| Formula | Space group | System | Method | Remark | Result | expt. |
|---|---|---|---|---|---|---|
| monoclinic TaMo | C2/m | - | DFT (r2SCAN) | - | N(E) within ~0.2 eV of EF 0.622 states/eV per atom | - |
| orthorhombic NbPdSi | Pnma | platinum-on-palladium substitution (Pt_Pd), 1 of 8 replaced | r2SCAN+rVV10 | - | substitutional energy -0.46 eV | - |
| PtCuPS2 | Cmc21 | neutral Cu-on-Pt antisite, 30-atom cell | DFT-PBEsol | - | mean outward relaxation of the nearest neighbours around the defect -0.015 Å; maximum host-atom displacement Δr_max 0.043 Å | - |
| tetragonal Zr2Ag3 (110) surface | I4/mmm | 7.1 Å thick layer | HSE03 | doubtful: it includes the strain energy of another functional's geometry | surface energy 1.47 J/m² | - |
| trigonal BeZn3Te4 | P3m1 | aluminum-on-beryllium substitution (Al_Be), 1 of 4 replaced | DFT (r2SCAN) | doubtful: the moment doesn't fit the electron count, so bands are partly filled on this k-mesh | net spin magnetisation per cell 0.667 Bohr magnetons; largest atomic spin magnetic moment 0.106 Bohr magnetons | - |
| Au2Zn3Sn2 | P63/mmc | Cu substituting for Au (11-fold site), 1 in 12 | DFT-PBEsol | - | substitutional energy 0.42 eV | - |
| BaLa2ZnO5 | I4/mcm | - | PBEsol+D3(BJ) | - | calculated largest gap near EF 3.116 eV; calculated electronic gap between occupied and empty levels 3.116 eV | optical gap = 4.7 eV (roughly, from a Tauc plot for an indirect gap, at an unstated temperature, by diffuse reflectance, on a powder) |
| scheelite-type YVO4 | I41/a | iron-on-vanadium substitution (Fe_V), 1 of 4 replaced | hybrid DFT (HSE06) | - | calculated largest gap near EF 2.000 eV; calculated electronic gap between occupied and empty levels 2.000 eV; net spin magnetisation per cell 3 Bohr magnetons; largest atomic spin magnetic moment 2.566 Bohr magnetons | undoped YVO4 (I41/amd): band gap = 3.8 eV |
| tetragonal TiTaNb2N4 | P4mm | neutral niobium-on-titanium antisite defect (Nb_Ti), 32-site supercell, all Δμ = 0 relative to the elemental phases | DFT (r2SCAN) | - | defect formation energy 1.33 eV | - |
| monoclinic In3BiTe (010) surface | P21/m | 4.7 Å thick layer | DFT-PBEsol | - | surface energy 0.26 J/m² | - |
| tetragonal RuPt12Pd3 | P4/mmm | gallium-on-platinum substitution (Ga_Pt) (site 3 of 5), 1 of 24 replaced | PET-OMat-S (machine-learned potential) | - | substitutional energy -1.54 eV | - |
| Y2PdGe | P21/m | (100) surface, 10.8 Å film | HSEsol | doubtful: it includes the strain energy of another functional's geometry | surface energy 1.01 J/m² | - |